First-principles data

trigonal BaAlGeH (P3m1), +2% biaxial strain in the (0001) plane; CHGNet 0.3.0+D3(BJ) (machine-learned potential); V/N 21.0 A^3/atom [observed: unstrained BaAlGeH (P3m1): volume = 21.32 Å³/atom (300 K, diffraction)]